Q: What does DFT-r2SCAN give for RhCuAl4 intermetallic (space group #65) (at a pressure of 15 GPa)?
A: The lattice parameter a is 5.341 Å, the lattice constant b is 8.149 Å, the c lattice constant is 4.075 Å, the mass per unit volume is 5.138 g/cm³, the mean NN distance is 2.431 Å and the shortest Al–neighbor distance in the first coordination shell is 2.426 Å.

Q: What does PBE+D3(BJ) give for a free-standing 2D crystal of ordered Sb2Se1.5Te1.5 (both in-plane lattice constants changed by +4.5%) (remark: doubtful)?
A: The VBM depth below vacuum is 5.20 eV.

Q: What does DFT-PBEsol give for a free-standing 2D crystal of Ge3Si3P4As2 (both in-plane lattice constants changed by +4%) (remark: doubtful)?
A: The VBM depth below vacuum is 5.56 eV.

Task: estimate the revPBE result for Li3Hg intermetallic (space group #225).
Answer: DOS within ~0.2 eV of E_F 0.410 states/eV per atom and average electron speed at the Fermi level 8.003 10⁵ m/s

Q: What does PET-OMAD-S+D3(BJ) (machine-learned potential) give for GaBAs2 (space group P-4m2)?
A: The mean atomic volume is 17.3 Å³/atom.

Task: estimate the MACE-MPA-0 (machine-learned potential) result for Li2TiWO6 (lithium titanium tungsten oxide) (space group #146).
Answer: Hill-averaged shear modulus G_H 61.47 GPa, modulus of elasticity (Hill average) 153.9 GPa, C11 195.3 GPa, C12 54.02 GPa, C13 58.12 GPa and C33 198.1 GPa

Q: What does MACE-MPA-0 (machine-learned potential) give for Ca3Ce3CdPb intermetallic (space group #166)?
A: The C44 is 16.15 GPa, the Poisson's ratio ν_H in the Hill approximation is 0.243, the longitudinal wave speed c_L in a polycrystal is 3.074 km s⁻¹, the v_t (polycrystal) is 1.791 km s⁻¹ and the θ_D from elastic constants is 188.9 K.

Q: What does MACE-MPA-0 (machine-learned potential) give for ilmenite-type ZnSnO3 (space group #148)?
A: The energy difference ΔE with respect to the R32 phase is -7.20 meV/atom.

Task: estimate the PBE+D3(BJ) result for VAsCl (space group #38) (under biaxial strain of -3% in the (100) plane).
Answer: lattice parameter a 13.43 Å, lattice constant b 3.025 Å, c lattice constant 4.981 Å, mass per unit volume 5.296 g/cm³, mean NN distance 2.457 Å and shortest As–neighbor distance in the first coordination shell 2.563 Å

Task: estimate the MACE-MPA-0 (machine-learned potential) result for AlSiGeNbO8 (space group I-4m2).
Answer: mean atomic volume 10.5 Å³/atom

Q: What does MACE-MPA-0 (machine-learned potential) give for MoSiC2 (space group #160)?
A: The mean atomic volume is 11.7 Å³/atom.

Q: What does DFT-PBE give for α-Ta2C (at a pressure of 20 GPa)?
A: The ρλ along the c-axis is 19.47 10⁻¹⁶ Ω m².

Q: What does DFT-r2SCAN give for orthorhombic OsB2 (space group Pmmn) (at 8 GPa)?
A: The DOS within ~0.2 eV of E_F is 0.184 states/eV per atom and the melting point is 2247 K.
In the lab, OsB2 (Pmmn) at ambient pressure shows a melting point of 2140 K (roughly).

Q: What does DFT-r2SCAN give for Nb2MoSi6 (niobium molybdenum silicide) (space group #21) (under biaxial strain of -2.25% in the (001) plane)?
A: The lattice parameter a is 4.610 Å, the lattice constant b is 8.068 Å, the c lattice constant is 6.605 Å, the mass per unit volume is 6.087 g/cm³, the mean NN distance is 2.555 Å and the shortest Nb–neighbor distance in the first coordination shell is 2.592 Å.

Q: What does DFT-PBE give for BaSrCa2Ti4O12 (space group #139)?
A: The lattice parameter a is 5.562 Å, the c lattice constant is 15.71 Å, the mass per unit volume is 4.705 g/cm³, the mean NN distance is 2.108 Å, the shortest Ti–neighbor distance in the first coordination shell is 1.919 Å and the maximum distance from Ti to its first-shell neighbors is 2.008 Å.

Q: What does SevenNet-l3i5 (machine-learned potential) give for LiScTaS4 (lithium scandium tantalum sulfide) (space group #10)?
A: The heat of formation is -1.39 eV atom⁻¹.

Q: What does DFT-PBEsol give for Fe6CoNi5 (space group P4/mmm) (remark: doubtful)?
A: The spin polarization around the Fermi energy is -37.16 %.

Q: What does DFT-r2SCAN give for In2GaP3 (indium gallium phosphide) (space group #156)?
A: The mean atomic volume is 23.9 Å³/atom.

Q: What does DFT-PBE give for PbZrO2Se (space group P4/mmm)?
A: The bulk elastic modulus is 100 GPa.

Task: estimate the PET-MAD-S 1.6 (machine-learned potential) result for tetragonal BaTiO3 (space group P4mm) (-3.6% biaxial strain in the (001) plane).
Answer: E(ε) − E(0) 27.51 meV/atom and mean in-plane normal stress in the tension-positive convention -8.721 GPa

Q: What does GFN1-xTB (tight binding) give for a free-standing 2D crystal of ZrSSe (both in-plane lattice constants changed by -1.6%)?
A: The m_h* (harmonic average over directions) is 0.444 m₀, the E(ε) − E(0) is 4.507 meV/atom and the avg. in-plane σ_2D (tension > 0) is -1.097 N/m.

Q: What does DFT-r2SCAN give for PdPtGeSi (space group #6) (under uniaxial strain of -2.4% in the [001] direction)?
A: The DOS within ~0.4 eV of E_F is 0.253 states/eV per atom, the E(ε) − E(0) is 5.230 meV/atom and the uniaxial stress σ (positive in tension) is -4.463 GPa.

Task: estimate the PW91 result for rock salt SnAs (remark: without LO-TO splitting).
Answer: ω_max(Γ) 80 cm-1

Task: estimate the DFT-PBE result for ZnSiN2 (space group R3m).
Answer: effective mass of electrons 0.20 m₀

Q: What does DFT-PBEsol give for α-WO3 (space group #129) (under biaxial strain of -2% in the (001) plane)?
A: The lattice parameter a is 5.231 Å, the c lattice constant is 3.994 Å, the mass per unit volume is 7.046 g/cm³, the mean NN distance is 1.816 Å, the shortest O–neighbor distance in the first coordination shell is 1.756 Å and the maximum distance from O to its first-shell neighbors is 1.876 Å.
When unstrained WO3 (P21/c) is measured, the density is 7.16 g/cm³ (crystalline, approximate). When unstrained WO3 (tetragonal, P4/nmm) is measured, a = 5.25, c = 3.915 Å (above 700 °C).

Q: What does PET-OMat-S (machine-learned potential) give for B2 TaMo (+3.6% [001]/[110] shear strain) (remark: without LO-TO splitting)?
A: The ω_max(Γ) is 225 cm-1.

Task: estimate the DFT-PBEsol result for GeZrO4 (space group #115) (remark: doubtful).
Answer: m_h* (harmonic average over directions) 1.540 m₀

Task: estimate the DFT-PBE result for LaSnAlTiO6 (space group #216) (under uniaxial strain of -2.4% in the [001] direction).
Answer: computed energy band gap 1.78 eV

Q: What does SevenNet-0 (machine-learned potential) give for ZrFe6Ge6 (zirconium iron germanide) (space group #191) (+3% [1-100]/[11-20] shear strain)?
A: The E(ε) − E(0) is 1.303 meV/atom and the shear stress component is 1.014 GPa.

Task: estimate the PW91 result for a free-standing 2D crystal of Zn2NI (remark: doubtful).
Answer: VBM depth below vacuum 4.63 eV

Q: What does DFT-PBE give for Cu2As2S3TeSe2 (space group Cm)?
A: The DOS within ~0.2 eV of E_F is 0.302 states/eV per atom.

Task: estimate the SevenNet-l3i5 (machine-learned potential) result for NiRhAl3 (space group P3m1).
Answer: minimum optical phonon frequency ω_min at the Γ point (imaginary modes negative) 173.8 cm-1